Computed values

| Compound | Space group | System | experiment | Functional | Remark | Result |
|---|---|---|---|---|---|---|
| Sr2NbTiO6 | P4/mmm | - | - | SevenNet-l3i5 (machine-learned potential) | - | elastic constant C44 67.26 GPa |
| ordered YGa0.5In0.5N2 | I-4m2 | - | - | PET-MAD-S 1.6 (machine-learned potential) | - | volume 13.0 Å³/atom |
| rutile-type SiO2 | - | - | volume = 7.75 Å³/atom (diffraction) | r2SCAN | - | volume 7.8 Å³/atom |
| Ba2NiMoS6 | Fm-3m | - | - | PBE | - | density of states N(E) averaged over approximately E_F ± 0.2 eV 0.646 states/eV per atom |
| BaSrTiSnO6 | P42/mmc | - | - | rigid-ion Morse (force field) | doubtful: the cells may differ in a second way, such as a distortion that only some of them made, so their differences needn't come from the stated change | configurational energy (I-4 ordering taken as zero) -2.436 meV per atom |
| In5GaAl2N8 | Cm | -3.6% biaxial strain in the (001) plane | - | LAK | - | CBM effective mass 0.17 m0 |
| TiZrGe2O8 | I-4m2 | - | - | PBE | doubtful | CBM effective mass 3.61 m0 |
| HfSnO4 | P2/c | - | - | PBE | - | volume 12.6 Å³/atom |
| B2 HfOs | - | (111) in-plane biaxial strain of +2% | - | MACE-MPA-0 (machine-learned potential) | - | lowest q = 0 optical phonon frequency ν_opt (minus sign if imaginary) 120.7 cm-1 |
| ordered In0.5Al0.5N | P3m1 | (0001) in-plane biaxial strain of -1% | - | PBE | - | volume 13.1 Å³/atom |
| La3TlC | Pm-3m | - | - | PET-MAD-S 1.6 (machine-learned potential) | - | bulk modulus B 63 GPa |
| SrHfO3 | Imma | - | - | PBEsol | - | lowest q = 0 optical phonon frequency ν_opt (minus sign if imaginary) 72.48 cm-1; mean electronic dielectric constant ε_∞ 4.435; long-wavelength index of refraction (isotropic average) 2.106 |
| LuAl3C3 | P63/mmc | - | - | PBEsol | - | volume 12.0 Å³/atom |
| ordered AlSe0.75S0.25 | Pm | - | - | PBE+D3(BJ) | - | density ρ 3.293 g/cm^3; average nearest-neighbor distance 2.401 Å; unit-cell edge length a 6.379 Å; lattice parameter b 3.688 Å; cell length c 8.351 Å; lattice angle β of the conventional cell 104.7 degrees |
| brownmillerite Sr2In2O5 | Ima2 | uniaxial strain ε = +0.8% along [100] | - | PBE | - | CBM effective mass 0.28 m0 |
| rammelsbergite (NiAs2) | Pnnm | - | - | PBE | - | heat of formation -0.26 eV/atom |